Computed values

| crystal | space group | case | theory | remark | result | observed |
|---|---|---|---|---|---|---|
| rock-salt GeS | Fm-3m | - | AM05 | - | cell volume per atom 19.0 Å3/atom | GeS (Pnma): volume 20.54 Å³/atom (diffraction) |
| Na2Fe2Nb4O13 | C2/m | - | PBE+U | - | magnetization M 0.00 μB/atom | - |
| NaInSe2 | No. 166 | - | DFT-LDA | - | cell volume per atom 23.1 Å3/atom | volume 23.79 Å³/atom (diffraction) |
| Ir2Sb | Fm-3m | - | DFT (PBEsol) | without LO-TO splitting | maximum zone-center phonon frequency (no LO-TO splitting) 229 cm-1 | - |
| Ge5Si3 | No. 156 | - | DFT (PBEsol) | - | calculated minimum vertical band gap 0.420 eV | - |
| TlAg2PS4 | I-42m | - | DFT (PBEsol) | - | calculated minimum vertical band gap 1.679 eV | - |
| GaB3SbAs3 | No. 46 | - | r2SCAN meta-GGA | doubtful: it includes the strain energy of another functional's geometry | energy per atom referenced to the R3m atomic arrangement 9.122 meV per atom | - |
| SnSiO4 | No. 65 | +1% uniaxial strain along [100] | rigid-ion Morse (force field) | - | cell volume per atom 10.1 Å3/atom | - |